| Formula | Space group | System | observed | Functional | Remark | Result |
|---|---|---|---|---|---|---|
| SnSe2 | I-42d | on the lattice of SnS2 | unstrained SnSe2 (P-3m1): band gap = 1.02 eV | revPBE | - | calculated band gap 1.03 eV |
| β-BiPd | - | under biaxial strain of +0.5% in the (001) plane | - | PBE | - | longest distance from Pd to its first shell of neighbours 3.311 Å; strain normal to the (001) plane -0.592 % |
| La3Sc3Hg2C2 | P-4m2 | - | - | PBE | - | density of states within about 0.2 eV of the Fermi level 0.782 states/eV per atom |
| BCT-ZnO | - | under biaxial strain of -0.5% in the (001) plane | - | PBE | - | strain normal to the (001) plane 0.497 % |
| CuInCl4 | C2/m | - | - | PBE+D3(BJ) | doubtful | hole mass (harmonic mean over directions) 3.405 m_e |
| ZrTa2Nb3N6 | C2/m | at 4 GPa | - | PBEsol | - | density of states within about 0.4 eV of the Fermi level 0.399 states/eV per atom |
| Sc2InGaO6 | P-6m2 | - | - | SevenNet-l3i5 (machine-learned potential) | - | bulk modulus 165 GPa |
| Zr2CO | R-3m | - | - | PBEsol | - | energy of formation -1.91 eV/atom |
| Co2NiPt3 | P-3m1 | - | - | PBE | - | density 15.52 g/cm³; mean distance to the nearest neighbour 2.578 Å; lattice constant a 4.253 Å; lattice constant c 5.204 Å; mean distance from the Pt site to its 8 nearest neighbours 2.605 Å |
| Rb2Mg2SbBi | P4mm | -2% uniaxial strain along [001] | - | HSE06@PBE | - | calculated smallest direct gap 1.349 eV |
| α-CsCl | Pm-3m | +1.5% biaxial strain in (111), no Poisson relaxation | CsCl (Pm-3m): highest zone-centre phonon = 101 cm⁻¹ (film, far-infrared transmission) | PBE | without LO-TO splitting | top optical phonon 72 cm-1 |
| AlIn3P4 | P-43m | with the lattice vectors of AlIn3As4 | - | r2SCAN | - | mean electron mass 0.06 m_e |
| RbRe2O6 | Fd-3m | - | - | PET-OMat-S (machine-learned potential) | without LO-TO splitting | top optical phonon 613 cm-1 |
| LaGeAlTiO6 | F-43m | - | - | MACE-MPA-0 (machine-learned potential) | without LO-TO splitting | top optical phonon 798 cm-1 |
| CaCr4S8 | R-3m | ferromagnetic order | - | r2SCAN | doubtful | density of states within about 0.4 eV of the Fermi level 0.436 states/eV per atom; spin polarisation near the Fermi level 91.73 % |
| AgCuAl2 | Pmm2 | uniaxial strain ∥ [001]: +1.5% | - | MACE-MPA-0 (machine-learned potential) | - | energy relative to the unstrained cell 0.871 meV/atom; uniaxial stress, positive in tension 1.182 GPa |